DFT results

HSE06 predicts that HfY2SiO7 in Cm, monoclinic has a calculated smallest direct gap of 6.460 eV.

LDA predicts that GaSc2N3 in C2/m, monoclinic has a density of 5.372 g/cm³, a mean distance to the nearest neighbour of 2.143 Å, a lattice constant a of 10.24 Å, a lattice constant b of 3.093 Å, a lattice constant c of 8.746 Å and a β of the conventional cell of 115.8 °.

r2SCAN gives Zr2Hf4CN5 in Cm, monoclinic a lattice constant a of 16.73 Å, a lattice constant b of 3.223 Å, a lattice constant c of 5.592 Å, a density of 11.43 g/cm³, a mean distance to the nearest neighbour of 2.252 Å and a β of the conventional cell of 109.4 °.

PBE gives SnHgSeTe in P4/mmm, tetragonal a volume of 28.4 Å³/atom.

rev-vdW-DF2 predicts that VReSe4 in P-6m2 has a net magnetic moment of 0.03 μB/atom.

r2SCAN predicts that Rh6MgP4 in P-6m2, hexagonal ((0001)-plane biaxial strain: +2%) (remark: doubtful) has an energy relative to the unstrained cell of 9.550 meV/atom.

LAK predicts that BiCrSrBaSe6 in F-43m, cubic has a net magnetic moment of 0.31 μB/atom.

PBEsol predicts that cubic HfPbO3 (under 12 GPa pressure) has a volume of 13.2 Å³/atom. As measured, HfPbO3 (Pbam) at ambient pressure has a volume of 14.10 Å³/atom (100 K, diffraction).